DFT results

compound, symmetry, system, theory, remark, result, experimental value
Ca5Hg3, #140, -, r²SCAN+rVV10, -, cell volume per atom 30.1 Å^3/atom, volume 30.81 Å³/atom (diffraction)
Sc4TlS2, Cmcm, -, r²SCAN+rVV10, -, cell volume per atom 20.4 Å^3/atom, -
Bi2Lu6Ta(10-10), #189, -, r2SCAN meta-GGA, -, surface energy σ 0.83 J m⁻², -
V6MnGe, Pmna, -, r2SCAN meta-GGA, -, formation energy from the elements -0.23 eV per atom, -
Bi2SeS2, Pnma, "(100) surface, slab: large", the study of adsorption in HSE06 (starting from r²SCAN+rVV10's structures), -, CO adsorption energy (HSE06) -0.02 eV, -
Cr3GeN(100), #113, -, r2SCAN meta-GGA, -, surface energy σ 1.56 J m⁻², -
Ge4Hf5Ta(100), #83, -, r2SCAN meta-GGA, -, surface energy σ 1.97 J m⁻², -
Rh7Ru3, #12, -, r2SCAN meta-GGA, -, cell volume per atom 13.7 Å^3/atom, -
Ti4TcMn, Pmmn, -, r2SCAN meta-GGA, -, cell volume per atom 15.9 Å^3/atom, -
Ti3SnO8, P2, -, G0W0 with spin-orbit coupling, -, theoretical band-gap energy 4.16 eV, -
K6PdSi2(01-15), #166, -, r2SCAN meta-GGA, -, work function 2.06 eV, -
Y4ZrN5, I4/m, -, r2SCAN meta-GGA, -, crystal elongation from the Wulff construction 1; flatness of the Wulff polyhedron 1.04; surface energy weighted by Wulff facet area fractions 1.208 J m⁻²; E_f of a 5 nm nanoparticle -1.809 eV per atom; sphericity Ψ of the equilibrium particle shape 0.81, -
Ac5Se8Sr, #82, -, r²SCAN+rVV10, -, crystal elongation from the Wulff construction 1; flatness of the Wulff polyhedron 1.01; surface energy weighted by Wulff facet area fractions 0.80 J m⁻²; E_f of a 5 nm nanoparticle -2.182 eV per atom; sphericity Ψ of the equilibrium particle shape 0.97; contribution of {001} to the surface area of the equilibrium crystal shape (ECS) 4 %, -
CrLuO3(121), #62, -, r²SCAN+U, with the H2O split, H2O adsorption energy at a metal or metalloid cation site -2.32 eV; E_ads(CO) − E_ads(H2O) on a metal or metalloid ion 1.47 eV, -
F4KPr, #62, -, HSE06 hybrid DFT, 4f levels left out, theoretical minimum direct energy gap 9.58 eV, -
Cd3Hg8MoTe12(01-1), #1, -, r²SCAN+rVV10, perhaps lowered by a distortion, surface energy σ 0.32 J m⁻², -